crystal  space group  case  functional  remark  result  experiment
Mo1 Nb2 Se8 W1  Pmm2  -  LDA  -  density of states within about 0.4 eV of the Fermi level 0.422 states/eV per atom  -
Nb1 O6 Sr2 Ti1  P4/mmm  neutral O vacancy (next to 2 Nb), 30-atom cell  GGA-PBEsol  -  density of states within about 0.4 eV of the Fermi level 0.272 states/eV per atom  -
KNaTiO3  C2/c  neutral K vacancy, 36-atom cell  LDA  -  calculated widest gap near the Fermi level 3.586 eV; calculated gap between filled and empty levels 0.000 eV  -
TaNb2C3  Immm  (001) surface, 9.5 Å film  GGA-PBE  -  calculated band gap 0.00 eV  -
Si3 Sn1  P3m1  (112̄0) slab, 6.1 Å film, hydrogen-capped  r²SCAN  -  electron affinity 3.01 eV  -
S2 Ta1  -  neutral S vacancy in a sheet, 36-atom cell  LDA  doubtful  work function 5.40 eV  -
Al2 Pt1 Rh1  P4/mmm  -  LDA  -  density of states within about 0.2 eV of the Fermi level 0.395 states/eV per atom; mean Fermi velocity 6.208 10⁵ m/s  -
PtTeSe  P3m1  -  PBE+D3(BJ)  -  volume 21.8 Å³/atom  -
Hf1 N5 Ti2 Zr2  C2/m  neutral antisite Hf on the Zr sublattice, 30-atom cell  PW91  -  density of states within about 0.4 eV of the Fermi level 0.371 states/eV per atom  -
Nb1 P4 Ta1  Cm  neutral interstitial N, 36-atom cell, from the pure elements  GGA-PBEsol  -  formation energy 1.84 eV  -
Al3 B1 P4  P4̄3m  -  GGA-PBEsol  -  volume 18.0 Å³/atom  -
Pt1 Se2 Te2 Ti1  P3m1  -  GGA-PBE  -  density of states within about 0.2 eV of the Fermi level 0.365 states/eV per atom  -
GeTiO3  -  sheet  GGA-PBE  doubtful: it includes the strain energy of another functional's geometry  formation energy -2.26 eV/atom  -
K2 O4 W1  P1̄  -  GGA-PBEsol  -  lattice constant a 6.108 Å; lattice constant b 6.885 Å; lattice constant c 7.530 Å  -
Cd1 Hf1  P4/nmm  (1 1 0) slab, 6.4 Å film  GGA-PBEsol  -  surface energy 1.64 J/m2  -
Hg2 S4 Se1 Zn3  Imm2  (0 1 0) slab, 7.9 Å film  GGA-PBEsol  -  electron affinity 4.37 eV  -
Pt2Pd2Al3Zn  Fmm2  -  SevenNet-0 (machine-learned potential)  doubtful  volume 14.8 Å³/atom  -
Ge1 Ni1 Pd1  Pmn2₁  (1 0 0) slab, 7.8 Å film  GGA-PBE  -  density of states within about 0.2 eV of the Fermi level 0.640 states/eV per atom  -
Li2MgAg4Zn  R-3m  (10-10) surface, 3.9 Å film  GGA-PBE  -  mean distance to the nearest neighbour 2.657 Å; distance between the film's outermost nuclei 3.506 Å; shortest distance between two atoms 2.583 Å  -
As3 In5 Sb2  I4̄m2  (1 0 0) slab, 6.7 Å film  LDA  -  calculated smallest direct gap 0.468 eV  InAs0.6Sb0.4 (random alloy without CuPt ordering, F-43m): band gap 0.12 eV (film, 13 K, photoluminescence)
CrB-type YGe  -  -  r²SCAN  -  calculated band gap 0.00 eV  band gap 0 eV (metallic, no gap)
Al1 Nb1 O8 Sc1 Ta1  P2  -  MACE-MPA-0 (machine-learned potential)  -  shear modulus (Hill average) 70.33 GPa; Young's modulus (Hill average) 187.2 GPa; highest zone-centre vibration of the computed cell 793.9 cm⁻¹; energy of mixing from Sc2TaNbO8 and Al2TaNbO8 in the P2 structure 16.68 meV/atom  -
Al1 V1  P6̄m2  neutral antisite Al on the vanadium sublattice, 36-atom cell  GGA-PBEsol  -  density of states within about 0.4 eV of the Fermi level 0.794 states/eV per atom  -
O6 Pb2 Ti1 Zr1  P4mm  Bi substituting for Pb (site 2 of 2), 1 in 8  LDA  doubtful  calculated widest gap near the Fermi level 1.963 eV  -